Simulation summary

[r²SCAN] Sc5Te8 in C2/m: electronic density of states near the Fermi level (within about 0.4 eV) = 0.285 states/eV per atom
[HSE] Ti5Al2CN2 in R-3m, neutral N vacancy, 40-atom cell: electronic density of states near the Fermi level (within about 0.4 eV) = 0.335 states/eV per atom
[GGA-PBEsol] Chevrel-phase NaMo6Se8: electronic density of states near the Fermi level (within about 0.4 eV) = 0.551 states/eV per atom
[r2SCAN+SOC] Zr3Cu4Si4 in C2/m: electronic density of states near the Fermi level (within about 0.4 eV) = 0.398 states/eV per atom
[SCAN+rVV10] Ni3CuAl2 in P4/mmm, neutral Ni-site vacancy (V_Ni) (next to 4 Al, 4 Cu and 6 Ni), periodic cell with 24 atoms (remark: doubtful: the cell isn't fully relaxed): electronic density of states near the Fermi level (within about 0.4 eV) = 0.426 states/eV per atom
[GGA-PBEsol] Fe13Si3 in Pm-3m: electronic density of states near the Fermi level (within about 0.4 eV) = 0.948 states/eV per atom, electron spin polarization in an energy window around EF = 17.80 %, highest spin moment of any atom = 2.445 Bohr magnetons
[BLYP] NaCl-type InP, Pd at the In position (Pd_In), 1 out of 16: electronic density of states near the Fermi level (within about 0.4 eV) = 0.477 states/eV per atom
[GGA-PBEsol] MgMnIn4S8 in R3m, Cl at the S position (Cl_S) (next to 3 In and 1 Mg), 1 out of 16 (remark: not the ground state; doubtful: the moment doesn't fit the electron count, so bands are partly filled on this k-mesh): electronic density of states near the Fermi level (within about 0.4 eV) = 0.195 states/eV per atom, electron spin polarization in an energy window around EF = -45.36 %, total magnetic moment per cell = 9.52 Bohr magnetons, highest spin moment of any atom = 4.217 Bohr magnetons
[HSE] MoRh3Al2 in P4/mmm, Ni at the Rh position (Ni_Rh) (13-fold site), 1 out of 12: electronic density of states near the Fermi level (within about 0.4 eV) = 0.284 states/eV per atom
[r²SCAN] Pt6Pd2Cu in P-6m2: electronic density of states near the Fermi level (within about 0.4 eV) = 1.205 states/eV per atom
[GGA-PBEsol] LaPd3Sn in Imma: electronic density of states near the Fermi level (within about 0.4 eV) = 0.547 states/eV per atom, Hill-averaged shear modulus GH = 30.39 GPa, E_Hill = 82.98 GPa, highest Γ-point phonon frequency of the simulation cell = 230.9 cm^-1, Poisson's ratio (Voigt–Reuss–Hill average) = 0.365, vL (polycrystal) = 3.870 km/s
[r2SCAN+D3(BJ)] 2H-VS2, Ta at the vanadium position (Ta_V), 1 out of 8: electronic density of states near the Fermi level (within about 0.4 eV) = 0.227 states/eV per atom, electron spin polarization in an energy window around EF = -46.80 %, total magnetic moment per cell = 7.757 Bohr magnetons, highest spin moment of any atom = 1.143 Bohr magnetons
[GGA-PBEsol] YSc2Zn in P4mm, neutral Sc-site vacancy (V_Sc) (13-fold site), periodic cell with 32 atoms: electronic density of states near the Fermi level (within about 0.4 eV) = 1.376 states/eV per atom
[LDA] TiNbMoAl5 in P4/mmm, neutral Al-site vacancy (V_Al) (next to 6 Al, 2 Mo, 2 Nb and 2 Ti), periodic cell with 32 atoms: electronic density of states near the Fermi level (within about 0.4 eV) = 0.594 states/eV per atom
[r²SCAN] YV6Sn6 in P6/mmm, Ga substituting for Sn (6-fold site), 1 in 18: electronic density of states near the Fermi level (within about 0.4 eV) = 0.583 states/eV per atom
[GGA-PBEsol] SnSe in I4/mmm, S substituting for Se, 1 in 18: electronic density of states near the Fermi level (within about 0.4 eV) = 0.173 states/eV per atom
[rVV10] ZrSnPt3Se10 in P3m1: electronic density of states near the Fermi level (within about 0.4 eV) = 0.223 states/eV per atom
[r²SCAN] PbSi3 in P-4m2, Al at the Pb position (Al_Pb), 1 out of 8: electronic density of states near the Fermi level (within about 0.4 eV) = 0.192 states/eV per atom
[r2SCAN+rVV10+SOC] Ba4ZnAl in P4/mmm, neutral Ba self-interstitial (Ba_i), periodic cell with 24 atoms: electronic density of states near the Fermi level (within about 0.4 eV) = 0.941 states/eV per atom
[optPBE-vdW] Mo3C2Si in P6_3/mmc: electronic density of states near the Fermi level (within about 0.4 eV) = 0.690 states/eV per atom
[r2SCAN+D3(BJ)] Mo2P3 in P-6m2: electronic density of states near the Fermi level (within about 0.4 eV) = 0.199 states/eV per atom
[GGA-PBEsol] gupeiite (Fe3Si): electronic density of states near the Fermi level (within about 0.4 eV) = 0.921 states/eV per atom, electron spin polarization in an energy window around EF = 19.27 %, highest spin moment of any atom = 2.488 Bohr magnetons [experiment: ordered moment 1.2 μB (for Fe)]
[GGA-PBEsol] Fe6BSiGe in P-6: electronic density of states near the Fermi level (within about 0.4 eV) = 0.693 states/eV per atom, electron spin polarization in an energy window around EF = -42.75 %, highest spin moment of any atom = 2.198 Bohr magnetons, MCA energy (positive for easy-axis anisotropy) = 0.008 meV atom⁻¹, E_MCA/V (easy axis positive) = 0.121 MJ/m³, orbital moment of the most magnetic element = 0.048 Bohr magnetons
[r²SCAN] YMnAlS4 in Imma, neutral Y-site vacancy (V_Y), periodic cell with 28 atoms (remark: not the ground state): electronic density of states near the Fermi level (within about 0.4 eV) = 0.222 states/eV per atom, electron spin polarization in an energy window around EF = 97.80 %, total magnetic moment per cell = 17 Bohr magnetons, highest spin moment of any atom = 4.056 Bohr magnetons